Calculated properties

With PBE+U, we obtain for Li5Fe2Ir2O10 (C2) a V/N of 10 Å³ per atom. With DFT-PBE, we obtain for FeTeSe (Pmn21) a V/N of 20 Å³ per atom. Calculations on WS3 (Pm-3m) with optB88-vdW yield a V/N of 26 Å³ per atom. With DFT-PBE, we obtain for Sr4Sb2O (#139) (on the lattice of Ba4Sb2O) (remark: without LO-TO splitting) a highest phonon wavenumber at q = 0 (without LO–TO splitting) of 202 cm^-1. Calculations on MgCu3O4 (#215) with vdW-DF-cx yield a V/N of 11 Å³ per atom. Calculations on zinc-blende CdS (F-43m) (-3% biaxial strain in the (001) plane, other dimensions held) with hybrid DFT (HSE06) yield a computed bandgap energy of 2.3 eV. Experimentally, unstrained CdS (sphalerite, F-43m) has a band gap of 2.42 eV (298 K). With MACE-MPA-0 (machine-learned potential), we obtain for anatase hafnium dioxide a polycrystalline shear modulus in the Voigt-Reuss-Hill approximation of 45.59 GPa, a modulus of elasticity (Hill average) of 125.2 GPa, an E − E(P21/c) of 4.67 meV/atom, a ν_VRH of 0.373, an aggregate compressional wave velocity VP of 5.253 km/s and a transverse acoustic velocity vT in polycrystalline form of 2.361 km/s. In experiments on HfO2 (P21/c), the shear modulus is 109.2 GPa (powder, sonic resonance at room temperature). In experiments on HfO2 (monoclinic, P21/c), the Young's modulus is 240 GPa (298 K). In experiments on HfO2 (phase not stated), the Poisson's ratio is 0.25 (bulk value). Calculations on BaSi2 (P6/mmm) with PBE+D3(BJ) yield an average DOS within approximately ±0.2 eV of the Fermi level of 0.582 states/eV per atom and a mean Fermi velocity ⟨vF⟩ of 5.548 10⁵ m/s. Calculations on GeSi2N4 (#6) (at 10 GPa) with GFN1-xTB (tight binding) yield a direction-averaged hole mass mh (harmonic mean) of 2.278 m0. Calculations on GaAlAsSb (P3m1) (+1.6% uniaxial strain along [0001]) with DFT-PBE yield a strain energy of 2.261 meV/atom and a longitudinal stress in uniaxial tension (+) or compression (−) of 1.738 GPa. With DFT-PBE, we obtain for rock-salt indium(III) nitride (#225) (on the lattice of HfN) (remark: without LO-TO splitting) a highest phonon wavenumber at q = 0 (without LO–TO splitting) of 368 cm^-1. As measured, InN (F-43m) has a highest zone-centre phonon of 457 cm⁻¹ (film, Raman scattering). Calculations on NbAl5 (#182) (+0.8% uniaxial strain along [0001]) with AM05 yield a V/N of 16 Å³ per atom. With r2SCAN+rVV10, we obtain for InAlO3 (R3m) an effective mass of electrons of 0.29 m0. With DFT (LDA), we obtain for ordered HgSe0.25Te0.75 (#160) a computed bandgap energy of 0.0 eV. Calculations on KMgSb (#129) (-4.5% biaxial strain in the (001) plane) with rSCAN yield a strain energy of 25.38 meV/atom and a mean in-plane normal stress in the tension-positive convention of -3.008 GPa. With hybrid DFT (HSE06), we obtain for Al5PAs3Sb (Cm) a computed lowest direct bandgap of 1.854 eV. With DFT-PBEsol, we obtain for Ge3C (#156) a formation enthalpy of 0.6 eV per atom. With DFT (r2SCAN), we obtain for Hf2GeO6 (P-3m1) a direction-averaged hole mass mh (harmonic mean) of 1.027 m0. With PET-OMAD-S (machine-learned potential), we obtain for HfZrTiGeO8 (#82) (+3% biaxial strain in the (001) plane) a strain energy of 25.73 meV/atom and a mean in-plane normal stress in the tension-positive convention of 12.61 GPa. With DFT-PBEsol, we obtain for Pt3Co2Al5 (#12) an average DOS within approximately ±0.2 eV of the Fermi level of 0.430 states/eV per atom. Calculations on PbZrO3 (P4mm) (+2% biaxial strain in the (001) plane, other dimensions held) with DFT-PBEsol (remark: doubtful) yield a strain energy of 10.21 meV/atom. With MACE-MPA-0 (machine-learned potential), we obtain for CeGdCuO4 (#63) a frequency of the lowest Γ-point optical mode (negative values denote imaginary frequencies) of -129.6 cm^-1. Calculations on Ba2HfReO6 (P4/mmm) (+2.25% shear strain between [110] and [001]) with DFT-PBEsol yield an average DOS within approximately ±0.2 eV of the Fermi level of 0.264 states/eV per atom. With GLLB-SC, we obtain for a sheet of HfZrN2Cl2 a computed lowest direct bandgap of 3.927 eV.